First-principles data

When layered hexagonal (held flat) AlN with Y on 25% of the cation sites (stress-free, one quasi-random Al36Y12N48 cell) is calculated with LDA (remark: not checked against measurements), the cell parameter a is 3.438 angstrom and the c-axis lattice constant is 4.403 angstrom.
When C$_{6}$H$_{6}$/C54-TiSi$_{2}$(111) (Si-terminated, Si precoverage 18.4 nm⁻²) (slab area 1.36 × 10⁻¹⁴ cm² per cell) is calculated with RPBE//rev-vdW-DF2 (remark: the same calculation in rev-vdW-DF2 missed its lab check on clean surfaces; the surface itself rearranges; the layer rearranges into a lower form than its reference; an adsorbed state may be short-lived; the layer is metastable; it binds differently on the clean surface), the ΔE$_{ads}$ relative to the clean surface (positive = weaker adsorption) is 0.19 eV.
We ran r2SCAN on substitutional vanadium in diamond-cubic germanium (space group Fd$\bar{3}$m) and found that its Q$_{Bader}$(V), q = -1 is 1.00 e.
We ran rev-vdW-DF2//r²SCAN+rVV10 on the reaction O-H* + Hf(OtBu)4 → O-Hf(OtBu)3* + tBuOH (Hf(OtBu)4 = tetrakis(tert-butoxo)hafnium) on hydroxylated ($\bar{1}$11) surface of monoclinic ZrO$_{2}$, with 4.5 bridging OH groups per nm² (1.33 nm² of surface per supercell) (remark: r2SCAN+rVV10 missed its lab check on barriers) and found that its apparent activation energy relative to the separated reactants is -1.60 eV.
When an O atom (bonded to 2 In, 1 Ga and 1 Zn; 2.87 Å from the defect) at an O vacancy holding two H (charge 0; as two H on metals; the missing O was bonded to 2 In and 2 Zn; nearest metals Zn at 1.8 Å, Zn at 2.0 Å, In at 2.2 Å, Ga at 3.4 Å and Ga at 3.5 Å) in InGaZnO$_{4}$ quenched into the amorphous state at 270 K ps⁻¹ is calculated with r2SCAN (remark: such values missed their lab check; a learned potential made the glass; includes a lasting rearrangement of the glass), the oxygen-17 quadrupolar coupling C_Q is 1.98 MHz and the electric-field-gradient (EFG) asymmetry η is 0.40.
When the Rh(C$_{2}$H$_{5}$)(PF$_{3}$)$_{2}$ adsorbate on Rh(111) is calculated with RPBE//rev-vdW-DF2 (remark: the same calculation in rev-vdW-DF2 missed its lab check; some starts fell apart, so it may be short-lived), the energy of formation from Rh(s), CH$_{4}$(g), HF(g), PH$_{3}$(g) and H$_{2}$(g) is -1.26 eV.
We ran r²SCAN+rVV10 on a vacuum-separated Hf$_{0.5}$Zr$_{0.5}$O$_{2}$ (001) slab containing 4 cation planes and constructed from the non-centrosymmetric orthorhombic structure (space group Pca2_1) ([001] polar axis, Hf and Zr on alternating atomic planes, adsorption of 2 H$_{2}$O per face plus transfer of 1 H⁺ from the positive to the negative face in each 26 Å² cell) (remark: not checked against measurements) and found that its mean d(M–O_2c) at the P⁺ surface is 2.02 angstrom, its mean Bader charge of 2-coordinate oxygen at the positively polarised face is -1.30 e, its mean length of the bonds from OH to its 2 coordinating metal ions at the positive polar termination is 2.17 angstrom and its ⟨q$_{Bader}$⟩ for OH coordinated by 2 cations on the positive polar face is -0.68 e.
We ran transition-state theory with Eckart tunneling on ωB97M-V//ωB97X-D3(BJ) on H + SiHCl$_{3}$ → H$_{2}$ + SiCl$_{3}$ (abstraction, gas phase) and found that its log10 of the high-pressure-limit rate constant (cm³ molecule⁻¹ s⁻¹) at 100 °C is -12.6, its log10 of the high-pressure-limit rate constant (cm³ molecule⁻¹ s⁻¹) at 200 °C is -12.2, its log10 of the high-pressure-limit rate constant (cm³ molecule⁻¹ s⁻¹) at 300 °C is -11.8 and its log10 of the high-pressure-limit rate constant (cm³ molecule⁻¹ s⁻¹) at 400 °C is -11.5.
We ran rev-vdW-DF2 on the reaction Si(CH3)(OC(CH3)(CHC(CH3)(O)))* → acac* + SiCH3* on Co(0001) (acac: acetylacetonate) and found that its d(Si–O) at the transition state for the bond being cleaved is 2.20 angstrom, its magnitude of the imaginary vibrational wavenumber at the saddle point, slab kept rigid is 32 1/cm, its Bader charge on the adsorbate in the transition state (net) is -0.66 e and its ZPE difference between transition state and initial state is 0.00 eV.
When interstitial O in amorphous In-Ga-Zn oxide (In:Ga:Zn = 2:1:3) (at a site where it rests at charge 0 as a peroxide ion, with O bonded to In at 2.15 Å, In at 2.27 Å, and O bonded to Zn at 1.93 Å, Zn at 2.07 Å) is calculated with HISS (remark: a learned potential made the glass; not checked against measurements, and a related check on crystals missed; one site in one model), the E$_{c}$ − ε(0/-2) is 0.91 eV and the ε(0/-2) − E$_{v}$ is 2.00 eV.
When CH$_{3}$N(CH$_{2}$)CH$_{3}$* → CH$_{3}$N(CH)CH$_{3}$* + H* on Al/Ni-terminated NiAl(110) is calculated with harmonic transition-state theory on RPBE//rev-vdW-DF2, the log10 of the forward rate constant in s⁻¹ at 200 °C is 5.1, the log10 of the forward rate constant in s⁻¹ at 300 °C is 6.5, the log10 of the forward rate constant in s⁻¹ at 400 °C is 7.5 and the base-10 logarithm of the per-site reverse rate constant in s⁻¹ at 300 °C and unit coverages is 8.8.
We ran r2SCAN on an O atom (bonded to 2 Ga and 1 Zn at 1.83 to 2.17 Å) in amorphous In-Ga-Zn-O (In:Ga:Zn = 1:3:2) (melt-quench model no. 2, without defects) (remark: such values missed their lab check; a learned potential made the glass) and found that its oxygen-17 quadrupolar coupling C_Q is 4.17 MHz and its electric-field-gradient (EFG) asymmetry η is 0.87.
When a layer of surface-bound CH$_{3}$C on (010)-oriented NiSi with nickel–silicon termination (unit cell with b < a < c) (slab area 1.16 × 10⁻¹⁴ cm² per cell) is calculated with optB88-vdW//rev-vdW-DF2 (remark: not checked against measurements), the mean reaction energy per adsorbate for forming the adlayer from CH$_{4}$(g) and H$_{2}$(g), at 0.9 nm⁻² is 1.42 eV, the mean reaction energy per adsorbate for forming the adlayer from CH$_{4}$(g) and H$_{2}$(g), at 1.7 nm⁻² is 1.43 eV and the mean reaction energy per adsorbate for forming the adlayer from CH$_{4}$(g) and H$_{2}$(g), at 3.5 nm⁻² is 1.48 eV.
We ran ωB97M-V without VV10//ωB97X-D3(BJ) on gaseous SnCl3(OEt) (name: trichloro(ethoxo)tin) (remark: not checked against measurements) and found that its static electronic polarizability (α$_{xx}$ + α$_{yy}$ + α$_{zz}$)/3 is 15.8 Å³.
We ran r²SCAN+rVV10 on atomic H adsorbed on hydroxylated monoclinic HfO2(-111), with 2.3 terminal OH and 2.3 bridging OH per nm² (coverage 0.76 per nm²) (remark: a bond of the surface opens) and found that its Bader charge on the adsorbate (net, positive for electron loss) is 0.59 e, its vacuum level shift ΔE$_{vac}$ due to adsorption is -0.12 eV and its adsorbate spin magnetic moment from Hirshfeld partitioning (absolute value) is 0.03 Bohr magnetons.
We ran r²SCAN+rVV10 on polar orthorhombic (Pca21) HfO2 with La on 6.25% of the cation sites and F on 3.12% of the anion sites (stress-free, one quasi-random Hf30La2O62F2 cell, uniform polarization reversal with oxygen crossing the cation planes, through Pbcm) (remark: this method missed its lab check; real films switch at far lower fields) and found that its homogeneous-switching coercive field from the path's steepest slope, forward is 17.8 MV/cm and its theoretical intrinsic coercivity from the steepest slope of the polarization-reversal path, backward is 17.0 MV/cm.
When hexagonal tantalum diboride is calculated with PBEsol (remark: not checked against measurements), the ballistic conductance per unit area across the (0001) plane is 1.32 ×10¹⁵ S/m², the ballistic conductance per unit area across the (10$\bar{1}$0) plane is 1.29 ×10¹⁵ S/m², the ballistic conductance per unit area across the (11$\bar{2}$0) plane is 1.31 ×10¹⁵ S/m², the ballistic conductance per unit area across the (10$\bar{1}$1) plane is 1.30 ×10¹⁵ S/m² and the ballistic conductance per area, mean over all planes is 1.31 ×10¹⁵ S/m².
We ran transition-state theory with Eckart tunneling on ωB97M-V//ωB97X-D3(BJ) on H + Ti(CH$_{3}$)Cl$_{3}$ → HCl + Ti(CH$_{3}$)Cl$_{2}$ (abstraction, gas phase) (remark: not checked against measurements; a far lower saddle may exist) and found that its log10 of the high-pressure-limit rate constant (cm³ molecule⁻¹ s⁻¹) at 100 °C is -12.5, its log10 of the high-pressure-limit rate constant (cm³ molecule⁻¹ s⁻¹) at 200 °C is -12.0, its log10 of the high-pressure-limit rate constant (cm³ molecule⁻¹ s⁻¹) at 300 °C is -11.6 and its log10 of the high-pressure-limit rate constant (cm³ molecule⁻¹ s⁻¹) at 400 °C is -11.4.
We ran LAK on r²SCAN geometries on a Ga atom (neighbours O at 1.84, 1.90, 1.93, 1.93 and 2.18 Å; nearest metal Ga at 2.86 Å; 3.8 Å from the defect) at an O vacancy (charge +1; the missing O was bonded to 1 Ga and 3 Zn; nearest metals Ga at 1.7 Å, Zn at 1.9 Å, Zn at 2.5 Å, Zn at 2.7 Å and Ga at 3.2 Å) in amorphous gallium-zinc oxide (1:5 Ga:Zn) (remark: not checked against measurements; a learned potential made the glass; the isotropic part lacks core polarization; this form is never the stable one in HSE06) and found that its isotropic hyperfine coupling a$_{iso}$ of gallium-69 is 23.2 MHz, its principal ⁶⁹Ga hyperfine coupling constant of smallest magnitude is 20.6 MHz, its intermediate-magnitude ⁶⁹Ga A-tensor principal component is 20.8 MHz and its principal ⁶⁹Ga HFCC (largest in magnitude) is 28.3 MHz.
We ran r²SCAN with semicore states on the 99 O atoms in amorphous In-Ga-Zn-O (In:Ga:Zn = 2:1:1) (melt-quench model no. 4, without defects) (remark: such values missed their lab check; a learned potential made the glass) and found that its mean absolute C_Q(¹⁷O) (all sites) is 3.39 MHz, its mean absolute ¹⁷O quadrupolar coupling constant C_Q over the 40 sites coordinated by 3 metal atoms is 4.71 MHz and its mean absolute ¹⁷O quadrupolar coupling constant C_Q over the 57 sites coordinated by 4 metal atoms is 2.50 MHz.
We ran r²SCAN ΔSCF on r²SCAN+rVV10 geometries on an N atom (in C9H24HfN3; bonded to 2 C and Hf) of the adsorbed product of the step O-H* + Hf(NEtMe)4 → O-Hf(NEtMe)3* + HNEtMe on bixbyite (Ia-3) In$_{2}$O$_{3}$ with a hydroxylated (111) face carrying bridging OH at an areal density of 3.4 nm⁻² (adsorbate coverage of 0.56 per nm²) (remark: its lab check passed, but had no case like this; the product may have lower forms) and found that its N 1s XPS binding energy referred to the vacuum level of the surface before adsorption and calibrated to a single measured peak is 401.30 eV.
When Cu4O3 (space group Fddd) is calculated with optB88-vdW//rev-vdW-DF2 (remark: open d shells are described poorly without a U; only collinear orders in a small cell were searched), the net moment m per formula unit is 0.00 Bohr magnetons and the highest magnetic moment on any atom is 0.39 Bohr magnetons. As measured, Cu4O3 (I41/amd) has an ordered moment of 0.46 μB (for Cu, on Cu²⁺, the only magnetic site, by neutron diffraction, on a natural single crystal).
We ran r²SCAN on r²SCAN+rVV10 geometries on Sr_Al at the 180° (11$\bar{2}$0) domain wall in wurtzite AlN (armchair IDB, charge state q = -1, defect coverage of 1 per 107 Å² of domain wall) (remark: not checked against measurements; uncorrected for its images' field, which can attract the wall) and found that its magnitude of ΔE between the domains on either side of the wall is 0.000 eV.
When the gas-phase dissociation Si(OH)3 → Si(OH)2 + OH is calculated with PBE0-D3(BJ)//ωB97X-D3(BJ) (remark: not checked against measurements), the BDE at 0 K is 3.44 eV.
We ran r²SCAN-D4//ωB97X-D3(BJ) on the electron-impact fragmentation of SbCl$_{3}$(OH$_{2}$) gas into the cation SbCl$_{2}$(OH$_{2}$)⁺ and the atomic anion Cl⁻ (remark: not checked against measurements) and found that its 0 K thermochemical limit for the reaction is 7.05 eV.
We ran DD-PBE0 on HSE06 geometries on a F atom occupying a N lattice site ($\mathrm{F_{N}}$) in hexagonal gallium mononitride (charge +1, spin 1/2, about Cs symmetry, nucleus: Ga with 4 N at 1.94 to 1.95 Å, 3.13 Å from the atom with the most spin, mean of 2 alike) (remark: this charge is never the stable one) and found that its C$_{Q}$(⁶⁹Ga) is -3.32 MHz and its spin density integrated over the atom's Voronoi cell is 0.009 electrons.
When the reaction CH3OH* → CH2OH* + H* on Co/Si-terminated CoSi2(110) is calculated with harmonic transition-state theory on optB88-vdW//rev-vdW-DF2 (remark: the same calculation in rev-vdW-DF2 missed its lab check on barriers), the log10 of the forward rate constant in s⁻¹ at 200 °C is -0.1, the log10 of the forward rate constant in s⁻¹ at 300 °C is 2.0, the log10 of the forward rate constant in s⁻¹ at 400 °C is 3.4, the base-10 logarithm of the per-site reverse rate constant in s⁻¹ at 300 °C and unit coverages is 3.0 and the log₁₀ of the surface reaction probability per collision from the gas phase at 300 °C is -8.4.
We ran LAK on r²SCAN geometries on an O atom (neighbours Zn at 1.87 Å (which has 3 O), Zn at 1.97 Å (4 O), In at 2.14 Å (6 O); 3.0 Å from the defect) at an O vacancy (charge +1; the missing O was bonded to 1 In, 1 Ga and 2 Zn; nearest metals Ga at 2.0 Å, Zn at 2.1 Å, Zn at 2.3 Å, In at 2.6 Å and Ga at 3.3 Å) in amorphous In-Ga-Zn oxide (In:Ga:Zn = 3:1:2) (remark: not checked against measurements; a learned potential made the glass; this form is never the stable one in HSE06) and found that its isotropic component of the ¹⁷O hyperfine tensor is -14.3 MHz, its ¹⁷O hyperfine principal value (smallest in magnitude) is -8.4 MHz, its principal ¹⁷O HFCC (middle in magnitude) is -8.7 MHz and its largest-magnitude principal value of the ¹⁷O hyperfine tensor is -25.7 MHz.
We ran r²SCAN+rVV10//rev-vdW-DF2 on the reaction CCHC* → CHC* + C* on Si-terminated HfSi(210) (axes b < c < a) (remark: the same calculation in rev-vdW-DF2 missed its lab check) and found that its barrier height from the adsorbed reactant to the transition state is 2.08 eV.
We ran RPBE on Ag_6 cluster adsorbed on Al(111) (most stable structure located, not reacted with the substrate) (remark: the same calculation in r2SCAN+rVV10 missed its lab check; a larger cell may hold a lower, longer shape) and found that its average adatom–adatom binding energy per atom of the cluster, isolated-adatom reference (positive = attractive) is 0.22 eV, its ΔE for detaching one adatom to infinite separation on the surface is 0.35 eV, its energy per atom relative to the bulk metal is 0.04 eV, its mean adsorption energy per atom relative to free atoms (positive = exothermic) is 1.97 eV, its fragmentation energy into adsorbed clusters of 4 and 2 atoms is 0.47 eV and its fragmentation energy into adsorbed clusters of 3 and 3 atoms is 0.40 eV.
When the P–Ir pair (neutral atoms, isolated) (head-on impact, CM-frame energies, lowest electronic state obtained) is calculated with scalar-relativistic PBE0 (remark: not checked against measurements), the closest-approach distance at 1000 eV is 0.580 angstrom and the closest-approach distance at 3000 eV is 0.4081 angstrom.
We ran PBEsol on HSE06 geometries on the vacancy–O complex ($\mathrm{V_{Si}}$–$\mathrm{O_{i}}$) in 4H-carborundum (4H polytype, charge -1, spin 1/2, on the hexagonal site of Si, about Cs symmetry, nucleus: Si with 4 C at 1.84 to 1.90 Å, 1.84 Å from the atom with the most spin) and found that its spin density integrated over the atom's Voronoi cell is 0.008 electrons.